- NbAs [#109]: PBEsol unit cell dimension a 3.440 Å, cell parameter along the c axis 11.60 Å, ρ 8.124 g/cm^3, average nearest-neighbor distance ⟨d_NN⟩ 2.603 Å, minimum first-shell distance around As 2.603 Å, d_max from As to its first coordination shell 2.609 Å [observed: a = 3.452, c = 11.68 Å (NbAs type), density 7.93 g/cm³ (tetragonal)]
- YNi2B2C [#139], -1% biaxial strain in the (001) plane: r2SCAN ρλ along the c-axis 9.838 10⁻¹⁶ Ω m², elastic strain energy 2.032 meV per atom, mean in-plane stress σ_∥ (positive = tensile) -3.242 GPa
- Ag2Cd [#166]: PBEsol N(E) within ~0.2 eV of E_F 0.269 states/eV per atom, unscreened plasma energy averaged over polarisation directions 8.133 eV, intraband plasma frequency ω_p (E ∥ ab) 7.897 eV, intraband plasma frequency ω_p (E ∥ c) 8.587 eV, ρ × λ (directional average) 10.15 10⁻¹⁶ Ω m², basal-plane ρλ 10.42 10⁻¹⁶ Ω m²
- layered LiCoO2 [R-3m]: PBEsol (remark: doubtful) static ε_r 16.2
- RuO2 [P42/mnm]: LDA theoretical electronic band gap 0.00 eV [observed: band gap 0 eV (a metal, no gap)]
- half-Heusler TiNiSn [F-43m]: PET-OMAD-S (machine-learned potential) v_L (polycrystal) 5.410 km s⁻¹, v_t (polycrystal) 3.044 km s⁻¹, θ_D^el 393.3 K [observed: Debye temperature 417 K (calorimetric, low-temperature specific heat)]
- AuSb2 [#205]: PET-OMAD-S (machine-learned potential) bulk modulus B_0 82 GPa
- L12 Ni3Ge, at 12 GPa: SevenNet-0 (machine-learned potential) lowest q = 0 optical phonon frequency ν_opt (minus sign if imaginary) 157.6 cm^-1